Simulation summary

We ran DFT-LDA on ordered Zr0.5Ti0.5Te2 (P2/m) (sheared by +3.6% between the [010] and [100] axes) (remark: without LO-TO splitting) and found that its highest Γ-point phonon frequency is 255 1/cm.
We ran HSE on CaGe (Cmcm) (under biaxial strain of +3% in the (001) plane, other dimensions fixed) (remark: doubtful) and found that its Fermi-surface average of vF is 4.096 10⁵ m/s.
We ran r2SCAN+D3(BJ) on LaLuO3 (P-6m2) and found that its cell volume per atom is 19.8 Å^3/atom.
When ordered WS1.75Se0.25 (Cm) is calculated with GFN1-xTB (tight binding) (remark: doubtful: it relaxed to a cell whose proportions differ from the given one's by over 8%), the cell volume per atom is 17.3 Å^3/atom.
We ran GGA-PBEsol on CdMg6S7 (R3m) and found that its elastic-constant Debye temperature TD is 316.9 K.
Measurements on Y2S3 (P21/m) find a volume of 23.57 Å³/atom (293 K, diffraction). We ran GGA-PBEsol on Y2S3 (P-3m1) and found that its cell volume per atom is 22.6 Å^3/atom.
We ran PBEsol+D3(BJ) on Li2CdSnS4 (I-42m) (-3% (001) biaxial strain) and found that its total energy per atom referenced to zero strain is 7.028 meV per atom and its avg. in-plane stress (+ = tension) is -1.778 GPa.
We ran HSE on La2YO3 (P-3m1) and found that its lowest optical phonon frequency at Γ (imaginary shown as negative) is 104.7 1/cm.
When Sc2ZrZn (P4/mmm) is calculated with DFT-LDA, the cell volume per atom is 19.4 Å^3/atom.
When Hf2V2CN3 (P4/mmm) is calculated with r²SCAN (remark: doubtful), the magnetization M is 0.41 μB per atom.
When CsScCdF6 (P312) is calculated with PET-MAD-S 1.6 (machine-learned potential), the lowest optical phonon frequency at Γ (imaginary shown as negative) is 61.03 1/cm.
When ScZnAlO4 (Imma) is calculated with PET-OMat-S (machine-learned potential) (remark: without LO-TO splitting), the highest Γ-point phonon frequency is 661 1/cm.